Q: What does PBE give for SrMg2Bi2 (P-3m1)?
A: The formation energy from the elements is -0.62 eV atom⁻¹.

Q: What does PBEsol give for delta-titanium dihydride (Fm-3m)?
A: The formation energy from the elements is -0.60 eV atom⁻¹.
In experiments on it, the formation enthalpy is -144.4 kJ/mol (powder, experimental value quoted from a compilation).

Q: What does PET-MAD-S 1.6+D3(BJ) (machine-learned potential) give for MgHgS2 (P-4m2)?
A: The formation energy from the elements is -0.99 eV atom⁻¹.

Q: What does PBEsol give for ZrWAlC (P6_3mc)?
A: The formation energy from the elements is -0.43 eV atom⁻¹.

Task: estimate the MACE-MPA-0 (machine-learned potential) result for BaMg4 (I4/mmm).
Answer: formation energy from the elements 0.01 eV atom⁻¹

Q: What does PBEsol give for Ba4S3O (Pm-3m)?
A: The formation energy from the elements is -2.13 eV atom⁻¹.

Task: estimate the revTPSS result for MoAg (Pmma) (remark: doubtful: it includes the strain energy of another functional's geometry).
Answer: formation energy from the elements 0.49 eV atom⁻¹

Task: estimate the r2SCAN result for SrCd4 (I4/mmm).
Answer: formation energy from the elements -0.27 eV atom⁻¹

Task: estimate the revPBE result for Zr3Si (Pm-3m).
Answer: formation energy from the elements -0.35 eV atom⁻¹
As measured, Zr3Si (P42/n) has a formation enthalpy of -52 kcal/mol (single crystal, 298.15 K).

Task: estimate the AM05 result for ZrGa2Al (Fm-3m).
Answer: formation energy from the elements -0.08 eV atom⁻¹

Task: estimate the PBEsol result for Ta3HfC4 (P4/mmm).
Answer: formation energy from the elements -0.77 eV atom⁻¹

Q: What does LDA give for half-Heusler LiInGe (F-43m)?
A: The formation energy from the elements is -0.29 eV atom⁻¹.

Q: What does PBEsol give for K3NaI4 (Pm-3m)?
A: The formation energy from the elements is -1.56 eV atom⁻¹.

Task: estimate the PBEsol result for TiP2 (P6/mmm).
Answer: formation energy from the elements -0.21 eV atom⁻¹

Q: What does optB88-vdW give for WSiC2 (P-4m2) (remark: doubtful: it includes the strain energy of another functional's geometry)?
A: The formation energy from the elements is 0.21 eV atom⁻¹.

Q: What does WC give for Pb2HgTe3 (P-3m1)?
A: The formation energy from the elements is -0.29 eV atom⁻¹.

Q: What does WC give for KTiS2 (P-3m1)?
A: The formation energy from the elements is -1.57 eV atom⁻¹.

Task: estimate the PBE result for SbGaNAs (Pmm2) (remark: doubtful: it includes the strain energy of another functional's geometry).
Answer: formation energy from the elements 0.27 eV atom⁻¹

Q: What does PBEsol give for TaWMoP3 (P3m1)?
A: The formation energy from the elements is -0.75 eV atom⁻¹.

Task: estimate the PBE result for WMoGe4 (P4/mmm).
Answer: formation energy from the elements -0.01 eV atom⁻¹

Task: estimate the LDA result for 3R-CaSi2 (R-3m).
Answer: formation energy from the elements -0.45 eV atom⁻¹
In the lab, CaSi2 (C12, R-3m) shows a formation enthalpy of -151 kJ/mol (298 K).

Task: estimate the r2SCAN result for NiAs-type SnCu (P63/mmc).
Answer: formation energy from the elements 0.00 eV atom⁻¹

Task: estimate the PBE result for TaNb2N3 (P-6m2).
Answer: formation energy from the elements -1.16 eV atom⁻¹

Task: estimate the PET-OMAD-S (machine-learned potential) result for tetragonal AIS.
Answer: formation energy from the elements -0.43 eV atom⁻¹